Calculated properties

Calculations on nickel replacing platinum (Ni_Pt) (site 1 of 5) in VPt14Zn (space group P4/mmm, #123) (substituted fraction x = 1/28) with HSE06 (remark: doubtful: it includes the strain energy of another functional's geometry) yield a substitution energy of -1.3 eV.
With SOGGA, we obtain for the (100) surface of LaYBi (space group I4/mmm, #139) (8.9 Å slab) a density of states within about 0.2 eV of the Fermi level of 1.330 states/eV per atom.
Calculations on silicon replacing gallium (Si_Ga) in Y2PdGa (space group P4/mmm, #123) (substituted fraction x = 1/8) with PBEsol yield a substitution energy of 0.0 eV.
With LDA, we obtain for rock-salt InAs (space group Fm-3m, #225) (remark: doubtful) a density of states within about 0.4 eV of the Fermi level of 0.558 states/eV per atom.
Calculations on V2GaC MAX phase with vdW-DF2 yield a density of states within about 0.4 eV of the Fermi level of 0.699 states/eV per atom.
Calculations on indium replacing titanium (In_Ti) (next to 10 Pd and 4 Ti) in Ti3Pd5 (space group P4/mmm, #123) (substituted fraction x = 1/12) with r2SCAN yield a substitution energy of 0.7 eV.
Calculations on a neutral S vacancy (site 1 of 5) in Pb10S9Se (space group C2/m) (40-atom cell, from the pure elements) with BEEF-vdW (remark: doubtful: it includes the strain energy of another functional's geometry) yield a defect formation energy of 2.1 eV.
Calculations on the (110) surface of Zr2Ta2Rh (space group I4/mmm, #139) (4.7 Å slab) with PBEsol yield a work function of 4.2 eV.
Calculations on AgAlTeSe (space group I2_12_12_1, #24) with LDA yield an energy of mixing from AgAlSe2 and AgAlTe2 in the P-4m2 structure of 8.093 meV/atom.
Calculations on Ni15Sn4Sb (space group P4/mmm, #123) with PBEsol yield an energy of formation of -0.2 eV per atom.
With PBEsol, we obtain for U3O8 (space group Cmmm) a lattice constant a of 6.934 Å, a lattice constant b of 11.48 Å, a lattice constant c of 4.125 Å, a density of 8.516 g/cm³, a mean distance to the nearest neighbour of 2.088 Å and a shortest distance between two atoms of 2.062 Å. Experiment gives U3O8 (pitchblende) a density of 8300 kg/m³ (298 K).
Calculations on Pt3Cu4 (space group C2/m) with r2SCAN yield a density of states within about 0.2 eV of the Fermi level of 0.523 states/eV per atom.
Calculations on the (11-20) surface of CoPt2Cu2 (space group R3m, #160) (4.0 Å slab) with HSE06 yield a computed band gap of 0.0 eV.
Calculations on InGa4Al3P8 (space group P-4m2) with r2SCAN yield a lattice constant a of 3.899 Å and a lattice constant c of 22.11 Å.
Calculations on selenium replacing oxygen (Se_O) in cubic inverse perovskite Ca3GeO (substituted fraction x = 1/8) with SevenNet-l3i5+D3(BJ) (machine-learned potential) yield a substitution energy of 5.1 eV.
Calculations on a neutral vacant indium site (Va_In) (site 2 of 4) in In2Al2N3Sb (space group Pm, #6) (pure-element reservoirs, 32-atom supercell) with r2SCAN (remark: doubtful: a reported test of magnetic order or of stability may not show what is said of it) yield a defect formation energy of 1.1 eV.
With TASK, we obtain for In3Ga2PSb4 (space group Imm2) a computed smallest direct gap of 0.304 eV.
With r2SCAN, we obtain for rhenium replacing vanadium (Re_V) in A15 V3Au (substituted fraction x = 1/24) (remark: doubtful: the cells may be in different spin or electronic states, so their differences needn't come from the stated change) a substitution energy of -0.8 eV.
Calculations on the (10-10) surface of Ba2MgAu6Al (space group R-3m, #166) (7.9 Å slab) with LDA (remark: doubtful: it includes the strain energy of another functional's geometry) yield a surface energy of 0.9 J/m².
With HSE06, we obtain for a 2D form of MoSn4S10 (space group C2/m, #12) (2L) (remark: doubtful) a computed band gap of 0.4 eV.
Calculations on the (11-20) surface of La4In3 (space group R-3, #148) (14.6 Å slab) with PBEsol yield a density of states within about 0.2 eV of the Fermi level of 0.948 states/eV per atom.
With DD-RSH-CAM, we obtain for barium replacing calcium (Ba_Ca) in scheelite-type CaMoO4 (space group I4_1/a, #88) (substituted fraction x = 1/8) a computed widest gap near the Fermi level of 6.562 eV and a computed gap between filled and empty levels of 6.562 eV. Experimentally, undoped CaMoO4 (tetragonal scheelite, I41/a) has a band gap of 3.79 eV (powder, UV-vis diffuse reflectance).
With r2SCAN, we obtain for a neutral Zr-on-Sr antisite in Sr2ZrAlO6 (space group Fm-3m) (30-atom cell) a mean outward shift of the defect site's first shell of neighbours of -0.112 Å and a largest shift of a host atom of 0.656 Å.
Calculations on the (001) surface of DyNiIn2 (space group Cmcm, #63) (3.7 Å slab) with PBEsol+DMFT yield a largest lasting moment of a d shell in the paramagnet of 0.081 μB, a largest instantaneous moment of a d shell of 1.005 μB and a mass enhancement of the quasiparticles of 1.095.